{"formula": "Hf2Zr2S4TeSe3", "sg": "#1", "xc": "LDA", "hole eff. mass (directional harmonic avg.) [m0]": 1.143}
{"formula": "zinc-blende SiGe", "case": "(110) surface, 15.9-Å-thick slab passivated with hydrogen", "xc": "LDA", "conduction band minimum below the vacuum level [eV]": 3.8}
{"formula": "HfMoN2", "sg": "P-6m2", "case": "(11-20) surface, 4.5 Å film", "xc": "PBE", "average DOS within approximately ±0.2 eV of the Fermi level [states/eV per atom]": 0.558}
{"formula": "MoFePt2", "sg": "#123", "xc": "MACE-MPA-0 (machine-learned potential)", "B_0 [GPa]": 252}
{"formula": "NbMoO4", "case": "nanosheet", "xc": "PBEsol", "workfunction [eV]": 7.4}
{"formula": "FeCoAs2", "sg": "#31", "xc": "PW91", "remark": "doubtful", "average DOS within approximately ±0.2 eV of the Fermi level [states/eV per atom]": 0.350}
{"formula": "Ge2Sb2Te5", "sg": "Cm", "case": "(010) surface, 12.2 Å film", "xc": "PBE", "E_surf [J/m²]": 0.1}
{"formula": "Sc2In2AlN5", "sg": "#12", "case": "neutral Al_In, 30-atom supercell", "xc": "r2SCAN", "mean radial shift ⟨Δr⟩ of the defect's first neighbours (negative if inward) [Å]": -0.084, "largest displacement magnitude among host-lattice atoms [Å]": 0.244}
{"formula": "Ag5AuInSn", "sg": "#24", "xc": "r2SCAN+D3(BJ)", "remark": "doubtful: it includes the strain energy of another functional's geometry", "enthalpy of formation [eV atom⁻¹]": 0.0}
{"formula": "RuSi2", "sg": "#225", "xc": "PBE+rVV10L", "average DOS within approximately ±0.4 eV of the Fermi level [states/eV per atom]": 0.636}
{"formula": "germanium monosulfide (GeS)", "case": "nanosheet", "xc": "SCAN", "conduction band minimum below the vacuum level [eV]": 3.3}
{"formula": "half-Heusler MgPtSb", "sg": "F-43m", "case": "neutral Mg vacancy, 24-atom cell", "xc": "vdW-DF", "average DOS within approximately ±0.4 eV of the Fermi level [states/eV per atom]": 0.461}
{"formula": "Ge3C", "sg": "#156", "xc": "PBEsol", "average volume per atom [Å³ per atom]": 17}
{"formula": "Sc2AlN3", "sg": "#71", "case": "Ca_Sc, 1/10 substitution", "xc": "PET-OMAD-S (machine-learned potential)", "ΔE_sub [eV]": 3.3}
{"formula": "Al3AsP2", "sg": "#36", "xc": "PBE", "B_0 [GPa]": 77}
{"formula": "SnGeSi6O16", "sg": "C2", "xc": "SCAN", "remark": "doubtful: it includes the strain energy of another functional's geometry", "mixing energy relative to GeSi3O8 and SnSi3O8 in the C2 structure [meV atom⁻¹]": 0.911}
{"formula": "ScSbSe2Te", "sg": "#160", "case": "nanosheet, 2 layers thick", "xc": "LAK", "remark": "doubtful", "ionization potential (IP) [eV]": 3.6}
{"formula": "PdNiGeSi", "sg": "#31", "case": "(010) surface, thickness t = 11.5 Å", "xc": "PBE", "E_surf [J/m²]": 1.3}
{"formula": "Al2B3As5", "sg": "#8", "case": "C_As (site 4 of 5), 1/15 substitution", "xc": "LDA", "ΔE_sub [eV]": 2.2}
{"formula": "AgP2SbSe6", "sg": "#5", "case": "nanosheet, 2 layers thick", "xc": "r2SCAN+rVV10", "ionization potential (IP) [eV]": 5.6}
{"formula": "ZnCd5S6", "sg": "#157", "xc": "PBEsol", "remark": "doubtful", "ε(0)": 10}
{"formula": "anatase hafnium oxide", "sg": "#141", "case": "neutral O_i, 30-site supercell, μ_Hf at the Hf-rich limit", "xc": "MACE-MPA-0 (machine-learned potential)", "E_form [eV]": 6.7}
{"formula": "InAlO3", "sg": "#194", "case": "neutral V_Al, 30-atom supercell", "xc": "PBEsol", "M_tot per cell [μ_B]": 2.998, "largest local spin magnetic moment μ_spin [μ_B]": 0.457}
{"formula": "3R-molybdenum diselenide", "case": "nanosheet, 2 layers thick", "measured": "MoSe2 (R3m): optical gap 1.54 eV (nanostructure, 1 layer, photoluminescence)", "xc": "MS2", "calculated band gap [eV]": 1.3}